| Crystal | Symmetry | System | Method | Remark | Result | expt. |
|---|---|---|---|---|---|---|
| Cd3MgS2Se2 | #156 | - | PET-OMAD-S (machine-learned potential) | - | GH 13.75 GPa; Hill Young's modulus EH 37.97 GPa; elastic stiffness constant C11 73.24 GPa; elastic stiffness constant C12 46.90 GPa; elastic stiffness constant C13 39.10 GPa; elastic stiffness constant C33 82.08 GPa | - |
| InZn8Y2Li | #47 | - | vdW-DF-C09 | - | E_form -0.26 eV atom⁻¹ | - |
| Cd2SeTe | P3m1 | - | PBEsol+D3 | doubtful: it includes the strain energy of another functional's geometry | E_form -0.40 eV atom⁻¹ | - |
| Sc2Ge2Te5 | #164 | -1% biaxial strain in the (0001) plane | rVV10 | - | atomic volume 29.4 Å^3/atom | - |
| ordered MoSe1.5Te0.5 | #156 | -3% biaxial strain in the (0001) plane | PET-OMAD-S+D3(BJ) (machine-learned potential) | - | atomic volume 18.8 Å^3/atom | - |
| O3-CrKS2 | - | spins alternating (10-10) planes | DFT-PBE | - | atomic volume 20.5 Å^3/atom | CrKS2 (R-3m): volume = 19.99 Å³/atom (diffraction) |
| ordered Hf0.25Ti0.75N | #166 | +2% uniaxial strain along [0001], other dimensions held | DFT-PBEsol | - | average DOS within approximately ±0.2 eV of the Fermi level 0.376 states/eV per atom; ΔE vs. the undeformed cell 5.924 meV/atom; uniaxial stress (tension positive) 9.789 GPa | - |
| BaYSiH | P-6m2 | - | DFT-PBEsol | - | atomic volume 24.2 Å^3/atom | - |
| Si2Mo2CN | #65 | - | DFT-PBEsol | - | crystallographic density Dx 6.571 g/cm^3; average distance from each atom to its closest neighbor 1.966 angstrom; cell parameter a 6.689 angstrom; lattice parameter b 7.038 angstrom; unit-cell parameter c 2.943 angstrom; average of the 3 shortest interatomic distances from the Si site 2.005 angstrom | - |
| HgAg2Ni | #12 | - | DFT-PBE | - | E_form 0.16 eV atom⁻¹ | - |
| In2Ga2As3P | P3m1 | - | DFT-PBEsol | - | calculated band gap 0.00 eV | - |
| NiCoRu2 | #47 | - | WC | - | average DOS within approximately ±0.2 eV of the Fermi level 1.306 states/eV per atom; average Fermi velocity 3.370 10⁵ m/s; spin polarisation of the electronic states near the Fermi level -5.23 %; largest on-site spin moment 1.014 μ_B | - |